Calculated properties

## CsRbHCl [R3m]
AM05 results
average volume per atom: 35.6 A^3/atom

## AlGa3P2Sb2 [C2]
r2SCAN meta-GGA results
average volume per atom: 24.2 A^3/atom

## CuScSiTe4 [I-4]
DFT (PBEsol) results
average volume per atom: 31.1 A^3/atom

## TaW2MoP4 [Amm2]
DFT-LDA results
average volume per atom: 14.3 A^3/atom

## Al8CoPtNi2 [C2/m]
DFT-LDA results
average volume per atom: 13.3 A^3/atom

## ordered Cd0.25Hg0.75S [I-42m]
r2SCAN meta-GGA results
average volume per atom: 25.9 A^3/atom

## CdMg3ZnS2Te3 [Cm], -2.4% biaxial strain in the (001) plane
MACE-MPA-0 (machine-learned potential) results
average volume per atom: 28.7 A^3/atom

## CaTiPt2Sn [I-4m2]
HSE06 hybrid DFT results
average volume per atom: 20.6 A^3/atom

## Nb2VRh [P4/mmm]
PET-OMAD-S (machine-learned potential) results
average volume per atom: 15.4 A^3/atom

## VRuIr2O8 [Immm]
HSE06 hybrid DFT results
average volume per atom: 10.3 A^3/atom

## A15 Ta3Au [Pm-3n], -1% biaxial strain in the (001) plane
r²SCAN+SOC results
average volume per atom: 17.4 A^3/atom
experiment: unstrained Ta3Au (Pm-3n): volume 17.78 Å³/atom (diffraction)

## Al4LaY [F-43m]
HSE06 hybrid DFT results
average volume per atom: 21.5 A^3/atom

## delafossite YCuO2 [R-3m]
r2SCAN meta-GGA results
average volume per atom: 15.3 A^3/atom

## Cd2SnGeAs4 [I-4]
DFT-LDA results
average volume per atom: 25.9 A^3/atom

## Hf2Au3Zn [P4mm]
OFR2 results
average volume per atom: 17.7 A^3/atom

## LaIr2B2C [I4/mmm]
DFT (PBEsol) results
average volume per atom: 12.9 A^3/atom